Calculated properties

Crystal & Symmetry & Method & Atomic volume [A^3/atom] & measured \\
\hline
ZnAu & P6$_{3}$/mmc & PBE & 19 & ZnAu (Pm-3m): volume 16.23 Å³/atom (diffraction) \\